crystal; symmetry; case; theory; remark; top zone-centre optical mode [cm⁻¹]; measured
Ta2BaLi2O7; I4/mmm, tetragonal; -; MACE-MPA-0+D3(BJ) (machine-learned potential); without LO-TO splitting; 786; -
hcp Sc; P63/mmc; -; PBEsol; without LO-TO splitting; 235; highest zone-centre phonon = 230.5 cm⁻¹ (inelastic neutron scattering)
Sr2PbTiO6; P4/mmm; -; MACE-MPA-0 (machine-learned potential); without LO-TO splitting; 715; -
TiO2; Pnma, orthorhombic; -; PBEsol; without LO-TO splitting; 1007; TiO2 (rutile, P42/mnm): highest zone-centre phonon = 826 cm⁻¹ (B2g, highest Raman-active mode)
zincblende HgSe; F-43m, cubic; +2.4% (111) biaxial strain, out-of-plane dimension fixed; PBE; without LO-TO splitting; 101; unstrained HgSe (F-43m): highest zone-centre phonon = 132 cm⁻¹ (far-infrared reflectivity)
IrSi; Pm-3m, cubic; -; PBE; without LO-TO splitting; 177; -
NbP; P-6m2, hexagonal; -; PET-OMat-S (machine-learned potential); without LO-TO splitting; 363; NbP (I41md): highest zone-centre phonon = 391 cm⁻¹ (single crystal, Raman at room temperature)
MgZnSi2O6; R3; -; SevenNet-l3i5 (machine-learned potential); without LO-TO splitting; 749; -